DFT results

Calculations on PbCaSn2O6 (P4/mmm) with PBEsol yield a volume of 13.2 Å3/atom. With GW (G₀W₀@PBE), we obtain for rhombohedral Ge1 Si3 (R3m) (at 3 GPa) a calculated E_gap of 0.99 eV. Calculations on tetragonal Ca5 Ge3 H1 (I4/mcm) (shear strain of +6.75% between the [100] and [001] directions) with r2SCAN+D3(BJ) (remark: doubtful) yield a density of states within about 0.4 eV of the Fermi energy of 0.409 states/eV per atom. With r2SCAN+rVV10, we obtain for Sc2Se2Te (R-3m) an E_f of -1.73 eV/atom. With PBEsol, we obtain for monoclinic In4 S2 Se1 Te1 (Pm) (under biaxial strain of -1.5% in the (001) plane) a volume of 25.4 Å3/atom. Calculations on tetragonal N2 Ru1 W1 (P4/mmm) with r2SCAN+rVV10 yield a density of states within about 0.2 eV of the Fermi energy of 0.737 states/eV per atom and a Fermi-surface average of v_F of 3.976 10⁵ m/s. Calculations on trigonal N3 Sc2 V1 (P-3m1) with LDA yield a calculated E_gap of 0.00 eV. With LDA, we obtain for tetragonal Au1 Mn1 Sb1 (P4/nmm) (remark: not the ground state) a net magnetic moment μ of 0.85 μ_B/atom. Calculations on orthorhombic N6 Sc5 Y1 (Pmmm) (under biaxial strain of -1.6% in the (001) plane) with r2SCAN yield a maximum distance from Y to its first-shell neighbors of 2.362 Å and a strain perpendicular to the (001) plane of 0.781 %. Calculations on hexagonal Br3 Cs1 Ti1 (P6_3/mmc) with MACE-MPA-0 (machine-learned potential) yield a volume of 34.3 Å3/atom. In experiments on it, the volume is 32.27 Å³/atom (diffraction). Calculations on NaLiCrO4 (Cmcm) (+6.75% shear strain between [001] and [100]) with HSE06 yield a calculated E_gap of 3.96 eV. Calculations on 4H-SiC with PBE yield a volume of 10.5 Å3/atom. In the lab, SiC (R3m) shows a volume of 10.34 Å³/atom (diffraction). Calculations on SrCaZr2O6 (Cmmm) with PBE yield a volume of 13.9 Å3/atom. Calculations on ThO2 (Fm-3m) (+2% biaxial strain in the (001) plane, other dimensions held) with r2SCAN yield a low-frequency dielectric constant of 24.5. Measurements on unstrained ThO2 (Fm-3m) find a static permittivity of 18.9 (low-frequency dielectric measurement). With optB88-vdW, we obtain for rock-salt HfN an elastic stiffness c44 of 114.6 GPa, a Voigt-Reuss-Hill Poisson ratio ν_VRH of 0.262, a longitudinal sound velocity v_l (polycrystalline) of 5.950 km s⁻¹, a polycrystalline shear wave velocity of 3.377 km s⁻¹ and a Debye temperature derived from elastic moduli of 493.3 K. As measured, it has a C44 of 150 GPa (295 K, neutron scattering), a Poisson's ratio of 0.25 (cubic) and a Debye temperature of 421 K (calorimetric). With PBEsol, we obtain for rhombohedral Al1 Au1 (R-3m) a density of states within about 0.2 eV of the Fermi energy of 0.347 states/eV per atom, a Fermi-surface average of v_F of 10.42 10⁵ m/s and a total-energy difference E − E_Cmmm of -3.26 meV atom⁻¹.